First-principles data

Task: estimate the PBEsol result for a (111)-cut slab of Cd (≈13 Å thick, Cd → Sn substitution at the outermost Cd sites) (remark: doubtful).
Answer: height between the outermost atoms 10.32 Å and distance from a replaced site to the nearest atom of the rest of the film 3.203 Å

Q: What does revPBE give for V2NbTa2C5 (#71) (remark: doubtful: it includes the strain energy of another functional's geometry)?
A: The energy of formation is -0.6 eV/atom.

Task: estimate the PBE result for PtNiGeSi (#11).
Answer: density of states within about 0.2 eV of the Fermi level 0.374 states/eV per atom

Q: What does r²SCAN+D3(BJ) give for a neutral Zr vacancy in HfZrSe2Te2 (P3m1) (24-atom cell, from the pure elements) (remark: doubtful: the cell, or its vacuum, may be too small for this result)?
A: The defect formation energy is 5.5 eV.

Task: estimate the LDA result for neutral antisite C on the N sublattice in Zr2CN (#129) (32-atom host supercell, chemical potentials taken from the elemental phases) (remark: doubtful: it includes the strain energy of another functional's geometry).
Answer: defect formation energy 2.5 eV

Q: What does PBEsol give for NaBa2O6Cl (#225)?
A: The mean electron mass is 0.51 m_e.

Task: estimate the PBE result for a freestanding sheet of SnPb3Se4 (remark: doubtful).
Answer: ionization energy 4.3 eV

Task: estimate the r2SCAN result for YCl3 (#221).
Answer: volume 36 Å³/atom
In experiments on YCl3 (C2/m), the volume is 31.05 Å³/atom (diffraction).

Task: estimate the PBEsol result for the (100) face of TiMoGe2Si2 (#5) (4.2 Å slab) (remark: doubtful: it includes the strain energy of another functional's geometry).
Answer: surface energy 1.5 J/m2

Task: estimate the PBEsol result for the (010) face of YScN2 (#12) (8.3 Å slab).
Answer: surface energy 2.5 J/m2

Q: What does PBEsol give for VFeBi (F-43m)?
A: The shear modulus (Hill average) is 28.91 GPa, the Young's modulus (Hill average) is 81.70 GPa, the elastic constant C11 is 266.3 GPa, the elastic constant C12 is 101.3 GPa, the elastic constant C44 is 11.70 GPa and the Poisson's ratio (Hill average) is 0.413.

Task: estimate the B3LYP result for a neutral vacancy on the C sublattice (site 3 of 3) in SnSi5C6 (#157) (36-atom host supercell).
Answer: calculated gap between filled and empty levels 0.000 eV

Task: estimate the SevenNet-l3i5 (machine-learned potential) result for neutral antisite In on the Li sublattice in LiIn (#221) (In-rich environment, 32 atoms per supercell).
Answer: defect formation energy 0.3 eV

Task: estimate the HSE06 result for a sheet of TiS2.
Answer: electron affinity 5.5 eV

Task: estimate the HSE03 result for a (110)-cut slab of InP (≈8 Å thick, P → Sb substitution at the outermost P sites).
Answer: calculated band gap 0.9 eV

Task: estimate the r2SCAN result for a freestanding sheet of In2SeS (#186) (1 monolayer) (remark: doubtful).
Answer: ionization energy 6.5 eV